DFT results

Formula & Symmetry & System & Method & Cell volume per atom [A^3/atom] & experiment \\
\hline
fluorite-type nickel disilicide & - & ε_biax = +2.4% in the (111) plane & MACE-MPA-0 (machine-learned potential) & 13.8 & unstrained NiSi2 (Fm-3m): volume 13.17 Å³/atom (diffraction) \\
YPd₂Al & P6₃/mmc, #194 & - & r²SCAN+SOC & 18.7 & - \\
VZnAl₂ & I-4m2, #119 & - & optPBE-vdW & 14.7 & - \\
In₃AlPAs₃ & Pmm2, #25 & under an applied pressure of 2 GPa & r²SCAN+rVV10+SOC & 25.2 & - \\